Simulation summary

According to DFT (r2SCAN), Ni3Cu5 (space group R-3m, no. 166) has an energy of formation of 0.0 eV/atom.
At the r2SCAN+U level, Magnéli phase W18O49 shows a net moment of 0.0 μB/atom.
According to r2SCAN, from the optical spectrum, ThNi2P2 (space group Pnma) has a plasma energy of the free electrons of 2.69 eV.
At the isotropic Eliashberg theory in r2SCAN level, BaZn (space group Pnma, no. 62) shows a superconducting temperature by isotropic Eliashberg theory of 2.2 K.
According to HSE06+D3, As2Se3 (space group Pnma, no. 62) has an energy of formation of -0.1 eV/atom. As measured, As2Se3 (P21/c) has a formation enthalpy of -85.9 kJ/mol (at 298 K, by fluorine combustion calorimetry).
According to r2SCAN with the gap of HSE06, with independent particles, NaBeAs (space group P63/mmc, no. 194) has a highest principal refractive index at 1550 nm of 2.81.
According to DFT (r2SCAN), Y2IrGa (space group P21/m, no. 11) has an energy of formation of -0.8 eV/atom.
According to DFT (r2SCAN), Ruddlesden–Popper Sr3V2O7 (remark: the magnetic order is undecided) has a largest atomic moment of 0.81 μB, a magnetisation of 0.16 T and a lead of parallel spins over the best other order of 0.0 meV per magnetic atom.